Simulation summary

With r²SCAN+U shifted to the HSE06 gap, we obtain for RbFe(CO3)2 in R-3 a refractive index at 589 nm (across c) of 1.86 and a refractive index at 589 nm (along c) of 1.61.
Calculations on SiHTe in C2/m with r²SCAN+rVV10 shifted to the HSE06 gap yield a refractive index at 589 nm (at 16° from a) of 2.07, a refractive index at 589 nm (at 23° from c) of 2.55 and a refractive index at 589 nm (along b) of 2.83.
Calculations on GaPoCl in Pnnm with r²SCAN+rVV10 shifted to the HSE06 gap yield a refractive index at 589 nm (along a) of 2.80, a refractive index at 589 nm (along b) of 2.66 and a refractive index at 589 nm (along c) of 3.36.
With r²SCAN+rVV10 shifted to the HSE06 gap, we obtain for Na3ZnIn3Cl8 in R-3m a refractive index at 589 nm (across c) of 2.00 and a refractive index at 589 nm (along c) of 2.02.
Calculations on C14H9BrO3S in P21 with r²SCAN+rVV10 shifted to the HSE06 gap yield a refractive index at 589 nm (along a) of 1.72, a refractive index at 589 nm (along b) of 2.01 and a refractive index at 589 nm (perpendicular to the ab plane) of 2.87.
Calculations on double perovskite Sr2LuBiO6 with r²SCAN shifted to the HSE06 gap yield a refractive index at 589 nm (nearly perpendicular to the ab plane) of 2.06, a refractive index at 589 nm (along b) of 2.07 and a refractive index at 589 nm (at 8° from a) of 2.08.
With r²SCAN+rVV10 shifted to the HSE06 gap, we obtain for cerium sulfide iodide in Pbca a refractive index at 589 nm (along a) of 2.35, a refractive index at 589 nm (along b) of 2.29 and a refractive index at 589 nm (along c) of 2.37.
Calculations on LaAc(BO3)2 in C2/c with r²SCAN shifted to the HSE06 gap yield a refractive index at 589 nm (at 33° from c) of 1.76, a refractive index at 589 nm (at 54° from a) of 1.83 and a refractive index at 589 nm (along b) of 1.83.
Calculations on BaReF8 in P4/nmm with r²SCAN shifted to the HSE06 gap yield a refractive index at 589 nm (across c) of 1.73 and a refractive index at 589 nm (along c) of 1.69.
Calculations on C9H15NO7S in P1 with r²SCAN+rVV10 shifted to the HSE06 gap yield a refractive index at 589 nm (at 32° from a) of 1.57, a refractive index at 589 nm (at 31° from b) of 1.60 and a refractive index at 589 nm (nearly perpendicular to the ab plane) of 1.62.
Calculations on C13H19NO2 in P-1 with r²SCAN+rVV10 shifted to the HSE06 gap yield a refractive index at 589 nm (at 45° from a) of 1.62, a refractive index at 589 nm (at 31° from b) of 1.66 and a refractive index at 589 nm (at 38° from c) of 1.83.
With r²SCAN+rVV10 shifted to the HSE06 gap, we obtain for Cd2MnSe3 in Cc a refractive index at 589 nm (at 8° from c) of 2.75, a refractive index at 589 nm (at 31° from b) of 2.77 and a refractive index at 589 nm (at 32° from a) of 2.78.
Calculations on AcNbO4 in I41/a with r²SCAN shifted to the HSE06 gap yield a refractive index at 589 nm (across c) of 2.05 and a refractive index at 589 nm (along c) of 2.00.
Calculations on LAO in Imma with r²SCAN shifted to the HSE06 gap yield a refractive index at 589 nm (along a) of 2.06, a refractive index at 589 nm (along b) of 2.05 and a refractive index at 589 nm (along c) of 2.07. Experiment gives LaAlO3 (R-3c) a refractive index of 2 (at 1240 nm, spectroscopic ellipsometry). Experiment gives LaAlO3 (phase not stated) a refractive index of 4.98 (at 299792 nm, at 1 THz).
Calculations on C7H12N2O2 in P-1 with r²SCAN+rVV10 shifted to the HSE06 gap yield a refractive index at 589 nm (at 41° from a) of 1.55, a refractive index at 589 nm (at 25° from b) of 1.64 and a refractive index at 589 nm (at 26° from c) of 1.74.
With r²SCAN shifted to the HSE06 gap, we obtain for Na2LiZnCl5 in Cmc21 a refractive index at 589 nm (along a) of 1.69, a refractive index at 589 nm (along b) of 1.69 and a refractive index at 589 nm (along c) of 1.70.
With r²SCAN shifted to the HSE06 gap, we obtain for LiNbSe3 in Cc a refractive index at 589 nm (along c) of 3.48, a refractive index at 589 nm (perpendicular to the bc plane) of 3.06 and a refractive index at 589 nm (along b) of 3.22.
Calculations on CdC2O2N2H6I2 in P-1 with r²SCAN+rVV10 shifted to the HSE06 gap yield a refractive index at 589 nm (at 34° from c) of 1.82, a refractive index at 589 nm (at 56° from c) of 1.85 and a refractive index at 589 nm (at 43° from b) of 1.94.
With r²SCAN+rVV10 shifted to the HSE06 gap, we obtain for InSnF3 in Cm a refractive index at 589 nm (at 43° from c) of 2.11, a refractive index at 589 nm (along b) of 2.25 and a refractive index at 589 nm (at 11° from a) of 2.32.
With r²SCAN shifted to the HSE06 gap, we obtain for CsBeVO4 in Pnma a refractive index at 589 nm (along a) of 1.88, a refractive index at 589 nm (along b) of 1.87 and a refractive index at 589 nm (along c) of 1.88.
With r²SCAN shifted to the HSE06 gap, we obtain for NiAs-type manganese selenide in P63/mmc a refractive index at 589 nm (across c) of 3.22 and a refractive index at 589 nm (along c) of 3.26. Experiment gives MnSe (Fm-3m) a refractive index of 3.12 (at 589 nm). Experiment gives MnSe (cubic, Fm-3m) a refractive index of 2.697.
Calculations on Sr4Fe3WO12 in P4/mmm with r²SCAN+U shifted to the HSE06 gap yield a refractive index at 589 nm (across c) of 1.81 and a refractive index at 589 nm (along c) of 2.48.
Calculations on Hg9(AsO4)4 in R3c with r²SCAN shifted to the HSE06 gap yield a refractive index at 589 nm (across c) of 2.31 and a refractive index at 589 nm (along c) of 2.52.
Calculations on AuInS2 in I-42m with r²SCAN+rVV10 shifted to the HSE06 gap yield a refractive index at 589 nm (across c) of 2.64 and a refractive index at 589 nm (along c) of 2.63.